Simulation summary

When BN (hexagonal (layered), P63/mmc) is measured, the smallest direct gap is 6.42 eV (film, 300 K, photocurrent excitation spectroscopy). When h-BN (+1.6% axial strain along [1-100] at fixed cross-section) is calculated with GW (G0W0@PBE), the computed smallest valence-to-conduction band gap at the same k-point is 5.006 eV. As measured, Y2O3 (Ia-3) at ambient pressure has a volume of 15.07 Å³/atom (298 K, diffraction). When monoclinic Y2O3 in C2/m, no. 12 (at 2 GPa) is calculated with PBEsol, the cell volume per atom is 13.1 Å³/atom. In the lab, LiBr (Fm-3m) shows a volume of 20.81 Å³/atom (diffraction). When NaCl-type LiBr is calculated with PBE+D3(BJ), the cell volume per atom is 19.5 Å³/atom. When zinc-blende NbN is calculated with PET-OMat-S (machine-learned potential), the ΔE relative to the B1 phase is 188.8 meV atom⁻¹. When B2 YZn in Pm-3m (+2% biaxial strain in the (111) plane) is calculated with PBE (remark: without LO-TO splitting), the top zone-centre optical mode is 157 1/cm. We ran PET-MAD-S 1.6 (machine-learned potential) on CuPt-ordered Ga0.5Al0.5As and found that its cell volume per atom is 22.9 Å³/atom. We ran PBE on L10 PdMn (remark: not the ground state) and found that its DOS near EF (about ±0.2 eV) is 0.448 states/eV per atom, its average Fermi velocity is 6.159 10⁵ m/s, its near-EF spin polarization is -38.71 %, its VRH shear modulus G is 50.76 GPa, its E_Hill is 135.2 GPa and its elastic stiffness constant C11 is 188.8 GPa. We ran PBEsol on hexagonal NaCaP in P-62m, no. 189 and found that its Debye temperature from elastic constants is 440.7 K. When trigonal Ga8Te4Se3S in P3m1, no. 156 is calculated with HSE06@PBE, the computed band gap Eg is 0.77 eV. When rhombohedral MgZnSn2O6 in R3, no. 146 (at 6 GPa) is calculated with PBEsol, the computed smallest valence-to-conduction band gap at the same k-point is 2.189 eV. When PbSrTi2O6 in Amm2 is calculated with revPBE, the E_form is -2.70 eV/atom. When hexagonal HfVN2 in P-6m2, no. 187 is calculated with PBEsol (remark: doubtful), the ρ is 10.83 g/cc. In the lab, CsVI3 (CsNiCl3 type, P63/mmc) shows an ordered moment of 1.6 μB (for V, extrapolated to 0 K). We ran PBEsol on CsVI3 in P63/mmc (spins alternating (10-10) planes) and found that its maximum site-projected spin moment is 2.564 Bohr magnetons and its energy relative to the ferromagnetically initialized configuration is -0.35 meV per V atom. We ran PBE on L12 NbCo3 in Pm-3m and found that its DOS near EF (about ±0.2 eV) is 0.998 states/eV per atom and its average Fermi velocity is 2.577 10⁵ m/s. We ran HSE06 on a nanosheet of GdLaBr6 (cell parameters taken from GdYBr6) and found that its maximum site-projected spin moment is 6.863 Bohr magnetons. When unstrained AlP (zincblende, F-43m) is measured, the smallest direct gap is 3.63 eV (4 K, optical). We ran GW (G0W0@PBEsol) on cubic AlP in F-43m, no. 216 (cell parameters taken from AlAs) and found that its computed smallest valence-to-conduction band gap at the same k-point is 2.920 eV. We ran SevenNet-l3i5 (machine-learned potential) on tetragonal CaPbZr2O6 in P4mm, no. 99 and found that its cell volume per atom is 15.0 Å³/atom. When rhombohedral WTe2 in R3m, no. 160 is calculated with RPBE, the computed smallest valence-to-conduction band gap at the same k-point is 1.123 eV. When KH2PO3S in Cm is calculated with optB88-vdW, the conduction-band effective mass is 0.46 m₀. When hexagonal Hf3Co3Ge2Si in P-6, no. 174 is calculated with SevenNet-l3i5 (machine-learned potential), the E_form is -0.70 eV/atom. We ran LDA on rhombohedral ZnSiN2 in R-3m, no. 166 and found that its Debye temperature from elastic constants is 761.0 K. We ran LDA on cubic Ca6BiPbN2 in Fm-3m, no. 225 and found that its DOS near EF (about ±0.2 eV) is 0.484 states/eV per atom, its VRH shear modulus G is 46.55 GPa, its E_Hill is 110.8 GPa, its elastic stiffness constant C11 is 118.4 GPa, its elastic stiffness constant C12 is 30.13 GPa and its elastic stiffness constant C44 is 48.21 GPa. When RbBr (Fm-3m) is measured, the band gap is 7.2 eV (rock salt, mostly low-temperature values). We ran GW (G0W0@PBE) on rock-salt RbBr and found that its computed smallest valence-to-conduction band gap at the same k-point is 6.870 eV. We ran SevenNet-0 (machine-learned potential) on monoclinic Ag5CuSn2 in Pm, no. 6 (+3% [100] uniaxial strain) and found that its cell volume per atom is 18.8 Å³/atom.